Experimentally, NiBr2 (R-3m) has a volume of 24.21 Å³/atom (diffraction). We ran LDA on NiBr₂ (nickel bromide) (space group R3̄m) and found that its volume is 21 Å^3/atom. We ran PBE on In2AlGaO6 (space group R3) and found that its volume is 11 Å^3/atom. Measurements on CuNi2Sn (Fm-3m) find a volume of 13.05 Å³/atom (diffraction). We ran PBEsol on CuNi₂Sn (space group Ama2) and found that its volume is 13 Å^3/atom. When ordered Ge₁.₅Si₁.₅N₄ (space group Pm) is calculated with PBE, the volume is 12 Å^3/atom. We ran PBEsol on CNZr₂ (space group R3̄m) and found that its volume is 12 Å^3/atom. When ordered Ge₀.₅Si₀.₅O₂ (space group Cmmm) is calculated with rigid-ion Morse (force field), the volume is 9 Å^3/atom. When CdI2-type hafnium diselenide is calculated with PBE+D3(BJ), the volume is 24 Å^3/atom. We ran rev-vdW-DF2 on Cl₂NiO₂Sn (space group Pmm2) and found that its volume is 17 Å^3/atom. When ordered Mg₀.₅Cd₀.₅S₀.₅Se₀.₅ (space group P3m1) is calculated with r2SCAN+D3(BJ)-ATM, the volume is 25 Å^3/atom. When TiSSe (space group P3m1) is calculated with PBE+D3(BJ), the volume is 19 Å^3/atom. We ran PET-OMAD-S (machine-learned potential) on ordered Ga₀.₄Al₀.₆As₀.₄P₀.₆ (space group Cm) and found that its volume is 21 Å^3/atom. We ran PBE on As₂CuP₂Pd₅ (space group Fmm2) and found that its volume is 19 Å^3/atom. Measurements on TiNiGa (P-62m) find a volume of 14.08 Å³/atom (diffraction). When TiNiGa (space group P-62m) is calculated with PET-OMat-S (machine-learned potential), the volume is 14 Å^3/atom. When AlLa₂O₆Sc (space group R3̄) is calculated with r2SCAN, the volume is 12 Å^3/atom. When CoCr₂FeO₆ (space group R3) is calculated with r2SCAN, the volume is 10 Å^3/atom. We ran PBE on CaK₅P₃Sr (space group I4̄m2) and found that its volume is 33 Å^3/atom.